DFT results

WC gives SrS2 (space group I4/mcm) a VRH shear modulus G of 31.20 GPa, a Hill Young's modulus E_H of 78.89 GPa, an elastic tensor component C11 of 88.47 GPa, an elastic tensor component C12 of 58.52 GPa and an elastic tensor component C13 of 28.40 GPa.

DFT-PBE predicts that GeSn5N8 (space group Pm) has a bulk modulus K of 83 GPa.

PET-OMAD-S (machine-learned potential) predicts that Ag has a VRH shear modulus G of 40.28 GPa, a Hill Young's modulus E_H of 108.0 GPa, an elastic tensor component C11 of 147.9 GPa, an elastic tensor component C12 of 94.98 GPa and an elastic tensor component C44 of 53.41 GPa. As measured, it has a shear modulus of 29 GPa (fcc), a Young's modulus of 76 GPa (fcc), a C11 of 124 GPa (A1, single crystal, 298 K, adiabatic), a C12 of 89.7 GPa (single crystal, 293 K, isothermal) and a C44 of 45.4 GPa (fcc, single crystal, 298 K, adiabatic).

DFT-PBEsol gives Ti2CN (space group P4/mmm, #123) ([100] axis strained uniaxially by -0.8%) a lattice constant c of 4.254 Å, a mass per unit volume of 5.300 g/cm³, a mean NN distance of 2.118 Å, a min. Ti–1NN distance of 2.118 Å, a longest Ti bond length in the first coordination shell of 2.127 Å and an average transverse strain of 0.169 %.

SevenNet-l3i5 (machine-learned potential) predicts that ZrMoCN (space group P3m1) has an E_f of -0.41 eV per atom.

PET-OMAD-S (machine-learned potential) gives Li2AuGa (space group F-43m) (at 10 GPa) an average volume per atom of 12.9 Å³ per atom. Experimentally, Li2AuGa (F-43m) at ambient pressure has a volume of 14.81 Å³/atom (diffraction).

DFT (r2SCAN) gives AgBiO2 (space group R-3m, #166) a calculated band-gap energy of 1.15 eV.

DFT-PBE predicts that RbCuMnS2 (space group I-4m2, #119) (under biaxial strain of -4.5% in the (001) plane) has a net spin moment of 1.00 Bohr magnetons per atom.